Crystal & Symmetry & System & Theory & Remark & Volume [A^3/atom] & measured \\
\hline
Cu4O3 & I41/amd & - & DFT (PBEsol) & doubtful & 12 & volume = 12.09 Å³/atom (diffraction) \\
RuCl2F6 & R-3 & - & DFT (LDA) & - & 14 & - \\
triclinic AlGa$_{4}$NP$_{4}$ & P1 & -2.4% (001) biaxial strain & PET-OMAD-S (machine-learned potential) & - & 17 & - \\
rhombohedral Na$_{2}$MgCdF$_{6}$ & R3 & - & DFT (r2SCAN) & - & 13 & - \\
CsTlIn2ICl3 & P1 & P1 order with 45% unlike pairs & DFT (PBEsol) & - & 34 & - \\
tetragonal HfCrN & P4/nmm & uniaxially strained by +1% along [001] & PET-OMAD-S (machine-learned potential) & - & 12 & - \\
columbite CaNb$_{2}$O$_{6}$ & - & - & DFT (PBEsol) & - & 12 & volume = 12.41 Å³/atom (diffraction) \\
hexagonal HgP$_{2}$ & P6$_{3}$/mmc & +2% (0001) biaxial strain & HSE06+D3 & - & 23 & - \\
Fe3Al & I4/mmm & - & EAM (force field) & - & 13 & - \\
monoclinic ordered Ta$_{0.2}$Nb$_{0.8}$Ru & P2/m & pressure: 5 GPa & DFT (PBEsol) & - & 15 & - \\
HfCr4Ga3 & P4/mmm & - & DFT (PBEsol) & - & 14 & - \\
WIrNi2 & I4/mmm & - & DFT (r2SCAN) & - & 13 & - \\
Ti2Rh2Co2ZnAl & P4mm & - & DFT (r2SCAN) & - & 13 & - \\
Mo4W5 & C2/m & - & PET-MAD-S 1.6 (machine-learned potential) & - & 16 & - \\
tetragonal Ca$_{2}$AuCu$_{4}$As$_{3}$ & P-4m2 & +2.4% (001) biaxial strain & PET-OMAD-S (machine-learned potential) & - & 18 & - \\
Y3Ru2In & P4/mmm & - & DFT (PBEsol) & - & 21 & - \\
tetragonal ordered FeS$_{0.25}$Te$_{0.75}$ & P4mm & +1.5% (001) biaxial strain & rev-vdW-DF2 & - & 20 & - \\
tetragonal MgMnCoPt & P-42m & +2% (100) biaxial strain & DFT (PBEsol) & - & 14 & - \\
Hf6CSb & R-3 & - & DFT (PBEsol) & - & 20 & - \\
Ba3SrNi4O8 & Imm2 & +0.5% uniaxial strain along [001] & DFT (r2SCAN) & - & 15 & - \\
orthorhombic La$_{8}$IrRuZn$_{6}$ & Cmmm & pressure: 2 GPa & DFT (PBEsol) & - & 23 & - \\
Pb2AlTaO6 & Fm-3m & - & WC & - & 12 & - \\
rhombohedral BaAgZn$_{2}$ & R-3m & - & vdW-DF-C09 & - & 24 & - \\
tetragonal Sr$_{2}$NiO$_{2}$Br$_{2}$ & I4/mmm & nonmagnetic calculation & rev-vdW-DF2 & - & 20 & - \\